zinc telluride (No. 119), under +1.2% of biaxial strain in the (001) plane by PBE0 -> calculated largest energy gap near the Fermi level 2.505 eV, calculated energy gap between occupied and unoccupied states 2.505 eV; vs experiment: unstrained ZnTe (phase not stated): band gap = 2.26 eV (300 K, direct; zincblende and wurtzite not distinguished)
Sn3Si3N8 (No. 174), neutral N-site vacancy (V_N) (next to 1 Si), 28-atom cell by HSE06 (remark: doubtful: the cell's symmetry or starting geometry may have kept it from a lower structure) -> calculated largest energy gap near the Fermi level 1.948 eV
W4S7Se (No. 156) by LAK -> calculated largest energy gap near the Fermi level 0.919 eV, calculated energy gap between occupied and unoccupied states 0.919 eV
BiSbSeTe2 (P-1) by PBE -> calculated largest energy gap near the Fermi level 0.440 eV, calculated energy gap between occupied and unoccupied states 0.440 eV
SnHf3O8 (No. 71) by PBEsol -> calculated largest energy gap near the Fermi level 2.656 eV, calculated energy gap between occupied and unoccupied states 2.656 eV
germanium selenide, Sb replacing Se (Sb_Se) in a sheet, under -1% of biaxial strain in its plane, 1 in 16 by HSE03 -> calculated largest energy gap near the Fermi level 1.331 eV, calculated energy gap between occupied and unoccupied states 0.883 eV, cell spin magnetic moment 1 μB, largest local magnetic moment (spin contribution) 0.273 μB
alpha-magnesium chloride, under +2% of biaxial strain in the (0001) plane by HSE06@PBE -> calculated largest energy gap near the Fermi level 6.667 eV, calculated energy gap between occupied and unoccupied states 6.667 eV; vs experiment: unstrained MgCl2 (R-3m): band gap = 9.2 eV
Ga5AlN6 (R3) by MS2 -> calculated largest energy gap near the Fermi level 2.330 eV, calculated energy gap between occupied and unoccupied states 2.330 eV
In6P5As (No. 21) by HSEsol -> calculated largest energy gap near the Fermi level 1.208 eV, calculated energy gap between occupied and unoccupied states 1.208 eV
SrBa3Li2Na2H12 (No. 115), neutral Li antisite on the Na site (Li_Na), 40-atom cell by HSE06@PBE -> calculated largest energy gap near the Fermi level 2.794 eV, calculated energy gap between occupied and unoccupied states 2.794 eV
Zn4S3Se (No. 156), neutral Zn-site vacancy (V_Zn) (site 2 of 4), 32-atom cell by PW91 -> calculated largest energy gap near the Fermi level 1.866 eV, calculated energy gap between occupied and unoccupied states 0.000 eV
ZnCdMg4O6 (No. 164), Li replacing Zn (Li_Zn), 1 in 4 by HSE03 -> calculated largest energy gap near the Fermi level 3.361 eV, calculated energy gap between occupied and unoccupied states 0.000 eV, cell spin magnetic moment 1 μB, largest local magnetic moment (spin contribution) 0.115 μB
AlGaInAs3 (No. 156) by r2SCAN+rVV10 -> calculated largest energy gap near the Fermi level 0.603 eV, calculated energy gap between occupied and unoccupied states 0.603 eV
Sn2GeSeTe2 (No. 156) by RPBE -> calculated largest energy gap near the Fermi level 0.261 eV, calculated energy gap between occupied and unoccupied states 0.261 eV
Hf2GeSiO8 (I-4m2), neutral O vacancy (next to 1 Si), 36-atom cell by PBEsol -> calculated largest energy gap near the Fermi level 2.591 eV, calculated energy gap between occupied and unoccupied states 2.591 eV
Mg2NaKF6 (No. 123) by LDA -> calculated largest energy gap near the Fermi level 6.354 eV, calculated energy gap between occupied and unoccupied states 6.354 eV
AlGaIn2O6 (No. 187) by LDA -> calculated largest energy gap near the Fermi level 1.465 eV, calculated energy gap between occupied and unoccupied states 1.465 eV
scandium tantalate (No. 119) by HSE06 -> calculated largest energy gap near the Fermi level 4.175 eV, calculated energy gap between occupied and unoccupied states 4.175 eV
platinum(II) sulfide (No. 131), N replacing S (N_S), 1 in 16 by PBEsol -> calculated largest energy gap near the Fermi level 0.445 eV, calculated energy gap between occupied and unoccupied states 0.000 eV; vs experiment: PtS (tetragonal, B17, P42/mmc): band gap = 0.64 eV (polycrystal, thermal gap, p-type)
HfZrSi2O8 (I-4) by HSE06@PBE -> calculated largest energy gap near the Fermi level 6.388 eV, calculated energy gap between occupied and unoccupied states 6.388 eV
tetradymite-type Bi2Se2Te, As replacing Te (As_Te), 14.3% As by PBE+D3(BJ) -> calculated largest energy gap near the Fermi level 0.511 eV, calculated energy gap between occupied and unoccupied states 0.000 eV; vs experiment: undoped Bi2Se2Te (alloy, R-3m): band gap = 0.25 eV (ARPES at 10-80 K)
defect stannite zinc indium selenide, Si replacing In (Si_In), 25% Si by PBE -> calculated largest energy gap near the Fermi level 0.581 eV, calculated energy gap between occupied and unoccupied states 0.000 eV; vs experiment: ZnIn2Se4 (I-42m): band gap = 1.82 eV (film, 293 K, optical absorption)
M'-YTaO4 (P2/c), neutral Y vacancy, 24-atom cell by HSE06@PBE -> calculated largest energy gap near the Fermi level 3.387 eV, calculated energy gap between occupied and unoccupied states 0.954 eV, cell spin magnetic moment 3 μB, largest local magnetic moment (spin contribution) 0.311 μB; vs experiment: undoped YTaO4 (P2/c): band gap = 5.1 eV (powder, absorption edge and luminescence excitation)
SiGe (No. 8) by LDA -> calculated largest energy gap near the Fermi level 0.214 eV, calculated energy gap between occupied and unoccupied states 0.214 eV; vs experiment: Si0.5Ge0.5 (alloy, amorphous): optical gap = 1.45 eV (film, hydrogenated a-Si,Ge:H, about 50 at.% Ge, glow discharge, Tauc plot)
Ga3InP3As (No. 1), neutral Ga-site vacancy (V_Ga) (site 3 of 3), 32-atom cell by r2SCAN -> calculated largest energy gap near the Fermi level 1.490 eV, calculated energy gap between occupied and unoccupied states 0.000 eV
HfSnGe2O8 (C2) by HSE06@PBE -> calculated largest energy gap near the Fermi level 4.247 eV, calculated energy gap between occupied and unoccupied states 4.247 eV
Al2In2P3As (No. 6), Te replacing As (Te_As), 1 in 4 by PBEsol -> calculated largest energy gap near the Fermi level 0.864 eV, calculated energy gap between occupied and unoccupied states 0.000 eV
AlGa3As4 (No. 1), neutral As antisite on the Ga site (As_Ga) (site 2 of 3), under +1% of biaxial strain in the (001) plane ({311} on the underlying cubic axes), 32-atom cell by PW91 -> calculated largest energy gap near the Fermi level 0.478 eV, calculated energy gap between occupied and unoccupied states 0.478 eV; vs experiment: Ga0.75Al0.25As (alloy, F-43m): band gap = 1.81 eV (film, 300 K, direct, reflectivity)
HfZr2S6 (C2/m), Sb substituting for Zr, 25% Sb by PBE+D3(BJ) -> calculated largest energy gap near the Fermi level 0.393 eV, calculated energy gap between occupied and unoccupied states 0.000 eV
silver indium sulfide (No. 43), under -1% of biaxial strain in the (110) plane by optB88-vdW -> calculated largest energy gap near the Fermi level 0.306 eV, calculated energy gap between occupied and unoccupied states 0.306 eV; vs experiment: unstrained AgInS2 (phase not stated): band gap = 1.9 eV
SnSi5C6 (P3m1) by LDA -> calculated largest energy gap near the Fermi level 0.889 eV, calculated energy gap between occupied and unoccupied states 0.889 eV
silica (No. 70), neutral Si-site vacancy (V_Si), 36-atom cell by PBE -> calculated largest energy gap near the Fermi level 3.913 eV, calculated energy gap between occupied and unoccupied states 0.489 eV; vs experiment: undoped SiO2 (hexagonal, P3121): band gap = 8.9 eV (direct)